ZrHfGe2O8 [#82], -3% [001] uniaxial strain by MACE-MPA-0 (machine-learned potential) => volume 10.6 Å³/atom
Fe3Co [#123] by LAK => density of states within about 0.2 eV of the Fermi level 0.355 states/eV per atom, mean Fermi velocity 5.199 10⁵ m/s, spin polarisation near the Fermi level -35.14 %, largest spin moment on one atom 2.859 μB
Ge4S3Se5 [#5], +2% (001) biaxial strain by DFT (PBE) => computed smallest direct gap 1.864 eV
InScN2 [P3m1] by DFT (PBEsol) (remark: doubtful) => hole mass (harmonic mean over directions) 0.578 m_e
GaInSe2 [#160] by PBEsol+D3(BJ) => formation energy -0.46 eV/atom
MoSSe [P-6m2] by DFT-LDA (remark: without LO-TO splitting) => highest zone-center phonon frequency 461 cm-1; vs observed: MoSSe (Janus 2H-type monolayer, P3m1): highest zone-centre phonon = 441 cm⁻¹ (monolayer, 298 K, Raman)
RuGe2 [#225] by DFT (PBEsol) => density 8.123 g/cm³, mean distance to the nearest neighbour 2.538 Å, lattice constant a 5.862 Å, mean distance from the Ge site to its 4 nearest neighbours 2.538 Å
Co5Pd3 [C2/m] by MEAM (force field) => shear modulus (Hill average) 104.4 GPa, Young's modulus (Hill average) 277.5 GPa, Poisson's ratio (Hill average) 0.329, longitudinal speed of sound in a polycrystal 6.399 km/s, transverse speed of sound in a polycrystal 3.231 km/s, elastic Debye temperature 461.8 K
SnBaO2Te [#123] by MACE-MPA-0 (machine-learned potential) (remark: without LO-TO splitting) => highest zone-center phonon frequency 218 cm-1
Ti2LaLiO6 [#121], P = 4.5 GPa by hybrid DFT (HSE06) => computed smallest direct gap 3.611 eV
Sn3SiGe4 [#8], -1.5% [010] uniaxial strain by DFT (PBEsol) => longest distance from Ge to its first shell of neighbours 2.649 Å, mean transverse strain 0.424 %
W6Ti [#69] by GFN1-xTB (tight binding) => lowest optical phonon at the zone centre (negative if imaginary) 42.81 cm⁻¹